Zn(HSeO3)2·2H2O (P21/c): theory against experiment

### Density
| source | value | notes |
|---|---|---|
| lab | 3.271 g/cm³ | calculated from lattice parameters, X-ray |
| lab | 3.212 g/cm³ | directly measured density |
| r2SCAN+rVV10 | 3.43 g/cm³ | calculated |

### Volume
| source | value | notes |
|---|---|---|
| lab | 10.73 Å³/atom | diffraction |
| r2SCAN+rVV10 | 10.17 Å³/atom | calculated |